DFT results

| Formula | Symmetry | System | observed | Functional | Remark | Result |
|---|---|---|---|---|---|---|
| B2 NiAl | Pm-3m | - | C44 112.1 GPa (single crystal), Poisson's ratio 0.318 (ultrasonic pulse-echo) | DFT (PBE) | - | elastic stiffness constant C44 117.8 GPa; isotropic Poisson ratio (VRH) 0.307; polycrystalline longitudinal elastic wave velocity vl 6.601 km s⁻¹; polycrystalline transverse sound velocity 3.480 km s⁻¹; Debye temperature from elastic wave velocities 504.2 K |
| kappa-Al2O3 | - | biaxial ε∥ = -1.2%, (010) plane | - | DFT (r2SCAN) | - | E_strained − E_unstrained 3.592 meV per atom; direction-averaged in-plane stress σip (positive for tension) -5.085 GPa |
| AuLi | Pm-3m | at the lattice parameters of AuMg | - | MS2 | - | D(E) averaged from about 0.2 eV below to about 0.2 eV above EF 0.228 states/eV per atom; average Fermi velocity 11.28 10⁵ m/s |
| Al3AsSb2 | I-4m2 | - | - | PBE+D3 | - | average volume per atom 27.5 Å^3/atom |
| zincochromite (ZnCr2O4) | - | biaxial ε∥ = +1.2%, (001) plane | - | optB86b-vdW+U | not the ground state; doubtful: it includes the strain energy of another functional's geometry | E_strained − E_unstrained -1.013 meV per atom |
| ZrVN2 | Pmmm | under +1.12% shear between [001] and [010] | - | DFT (PBE) | - | average nearest-neighbor distance 2.205 Å; distance from zirconium to the closest atom in its first coordination shell 2.205 Å; longest Zr bond length in the first coordination shell 2.222 Å |
| CdSO4 | Cmcm | - | - | DFT (PBEsol) | - | orientationally averaged effective hole mass (harmonic average) 1.473 m_e |
| chalcopyrite AgGaSe2 | I-42d | - | a = 5.985, c = 10.9 Å (chalcopyrite, 298 K), density 5.84 g/cm³ (chalcopyrite, X-ray) | DFT (PBEsol) | - | cell parameter a 5.924 Å; lattice parameter c 11.15 Å; mass per unit volume 5.696 g cm⁻³; average nearest-neighbor distance 2.477 Å; distance from gallium to the closest atom in its first coordination shell 2.436 Å; longest Ga bond length in the first coordination shell 2.436 Å |
| PbSrTi2O6 | P4/mmm | - | - | revPBE | doubtful | CBM effective mass 0.64 m_e |
| wurtzite GaP | - | biaxial ε∥ = -1.5%, (0001) plane | unstrained GaP (F-43m): highest zone-centre phonon 364.8 cm⁻¹ (far-infrared ellipsometry) | DFT (PBE) | without LO-TO splitting | ω_max(Γ) 360 cm⁻¹ |
| SmVB4 | Pbam | - | - | DFT (PBE) | - | average volume per atom 10.4 Å^3/atom |
| LaNd3Zr4O14 | R-3m | biaxial ε∥ = -1.5%, (11-20) plane | - | DFT (PBEsol) | doubtful: the reference from which the result counts may be unsound | E_strained − E_unstrained -6.825 meV per atom |
| Zn3Si2GeN6 | P31m | +1.6% uniaxial strain along [11-20], other dimensions held | - | DFT (PBE) | - | E_strained − E_unstrained 2.223 meV per atom; σ_uniaxial (tensile > 0) 4.202 GPa |
| ordered Cd0.5Zn0.5Te | R3m | - | - | DFT (PBEsol) | without LO-TO splitting | ω_max(Γ) 176 cm⁻¹ |
| CdAl4O7 | C2/c | +2.4% uniaxial strain along [100] | - | DFT (PBEsol) | - | computed direct band gap 3.281 eV |
| Pd6GeSi2 | P-6 | -1% uniaxial strain along [0001] | - | DFT (r2SCAN) | - | cell parameter a 6.581 Å; lattice parameter c 3.465 Å; mass per unit volume 9.806 g cm⁻³; average nearest-neighbor distance 2.483 Å; distance from palladium to the closest atom in its first coordination shell 2.437 Å; longest Pd bond length in the first coordination shell 2.970 Å |
| NaBaNbBiO6 | F-43m | under 8 GPa | - | DFT (r2SCAN) | - | D(E) averaged from about 0.2 eV below to about 0.2 eV above EF 0.162 states/eV per atom |
| HfSn3S7Se | P3m1 | - | - | PBE+D3(BJ) | - | enthalpy of formation -0.77 eV per atom |
| Ti3Nb2C2N3 | R3m | ε_biax = +2.25% in the (0001) plane, all other strains zero | - | DFT (PBE) | - | D(E) averaged from about 0.2 eV below to about 0.2 eV above EF 0.423 states/eV per atom; E_strained − E_unstrained 19.49 meV per atom; direction-averaged in-plane stress σip (positive for tension) 13.17 GPa |
| ordered Sn0.25Ge0.25Si0.5Te2 | P3 | - | - | DFT (r2SCAN) | - | enthalpy of formation 0.21 eV per atom |
| MnFeNi2 | Pmmm | - | - | DFT (PBE) | - | net magnetization 1.88 μ_B/atom |
| MgScS2I | I-4m2 | biaxial ε∥ = -0.75%, (001) plane | - | BLYP | - | computed band-gap energy 1.99 eV |
| Sb2Se8I | I422 | - | - | PW91 | doubtful: it includes the strain energy of another functional's geometry | enthalpy of formation 0.04 eV per atom |
| LaYAl2O6 | P4/mmm | - | - | HSE06@PBE | - | computed direct band gap 5.347 eV |